Calculated properties

| Formula | Space group | Case | lab value | Method | Remark | Result |
|---|---|---|---|---|---|---|
| AgAl3(010) | R-3m, no. 166 | slab thickness = 8.7 Å | - | PBEsol | - | work function 4.1 eV |
| ordered RuGe0.25Si0.75 | R3, no. 146 | - | - | HSE06 | - | calculated widest gap near the Fermi level 0.839 eV; calculated gap between filled and empty levels 0.839 eV |
| ordered Sc0.5Al0.5N(010) | Pmmn, no. 59 | slab thickness = 4.4 Å | - | r2SCAN | - | ionization energy 4.0 eV |
| Al4BAs5 | R3m, no. 160 | neutral As_{Al} center (site 2 of 4), 40-atom simulation cell | - | B3LYP | doubtful: the k-mesh, or the interpolation on it, may be too coarse | net spin moment of the cell 0.000 μB; largest spin moment on one atom 0.000 μB |
| YScIn2N4 | Pmm2, no. 25 | - | - | HSE06 | - | calculated band gap 2.6 eV |
| MoCo2B4 | Immm, no. 71 | - | - | PBEsol | - | formation energy -0.5 eV/atom |
| Ta2O5 | Cmmm, no. 65 | Hf_{Ta} center, 1-in-8 replacement | - | PBEsol | - | lattice constant a 3.862 Å; lattice constant b 13.07 Å; lattice constant c 3.880 Å; mean distance from the doped site to its 6 nearest neighbours 2.060 Å; change in volume per atom 1.202 % |
| Ta2NbCo9 | P-3m1, no. 164 | - | - | PET-OMat-S (machine-learned potential) | - | elastic constant C44 101.6 GPa; Poisson's ratio (Hill average) 0.272; longitudinal speed of sound in a polycrystal 5.738 km/s; transverse speed of sound in a polycrystal 3.210 km/s; elastic Debye temperature 464.2 K |
| SnMoS4 | Cm, no. 8 | isolated sheet, thickness of 2 layers | - | PBE+D3(BJ) | - | mean distance to the nearest neighbour 2.444 Å; height between the outermost atoms 8.877 Å; mean spacing of the layers 5.715 Å |
| ordered Sn0.2Si0.8C | I-4m2, no. 119 | neutral Sn_{i} center, 50-atom cell, μ_i = μ_i(pure element) | - | PET-MAD-S 1.6 (machine-learned potential) | - | formation energy 11.5 eV |
| SrAlGe(11-20) | P-6m2, no. 187 | slab thickness = 6.4 Å | - | PBEsol | - | surface energy 0.9 J/m2 |
| NaAgF2 | Pm, no. 6 | - | - | SevenNet-l3i5 (machine-learned potential) | - | bulk modulus 49 GPa |
| AuSbTe2 | R3m | (11-20) surface, 8.3 Å film | - | PBEsol | - | density of states within about 0.2 eV of the Fermi level 0.589 states/eV per atom |
| tetragonal Cu2CdGeSe4(100) | - | slab thickness = 8.6 Å | - | PBEsol | - | electron affinity 4.8 eV |
| ordered Mg0.5Zn0.5O(11-20) | P3m1, no. 156 | slab thickness = 8.2 Å | - | PBE+D3(BJ) | - | ionization energy 5.7 eV |
| Ge3N4 | I-43d, no. 220 | - | Ge3N4 (Fd-3m): bulk modulus 254 GPa (room-temperature compression curve) | PBEsol | - | bulk modulus 188 GPa |
| W2MoGeSi5(010) | Fmm2, no. 42 | slab thickness = 6.8 Å | - | LDA | - | work function 4.6 eV |
| Cr2SiTe6 | P-3m1 | - | - | rev-vdW-DF2 | - | density of states within about 0.4 eV of the Fermi level 0.525 states/eV per atom; spin polarisation near the Fermi level 36.11 %; largest spin moment on one atom 2.697 μB |
| Sb2Se3 | Pnma, no. 62 | isolated sheet, thickness of 2 layers | - | LDA | - | cleavage energy 0.4 J/m2 |
| In3NPAs(100) | Imm2, no. 44 | slab thickness = 8.0 Å | - | PBEsol | - | calculated band gap 0.0 eV |
| NaLiMgC2O6 | R3, no. 146 | - | - | WC | doubtful: it includes the strain energy of another functional's geometry | formation energy -1.9 eV/atom |
| Sc2InN3(110) | I4/mmm, no. 139 | slab thickness = 4.5 Å | - | LDA (VWN) | doubtful: it includes the strain energy of another functional's geometry | surface energy 1.2 J/m2 |
| Sn2AsBr | Pmn2_1, no. 31 | isolated sheet, thickness of 2 layers | - | rev-vdW-DF2 | - | electron affinity 4.9 eV |
| In2GaP3 | Cmc2_1, no. 36 | - | - | LDA | - | formation energy -0.3 eV/atom |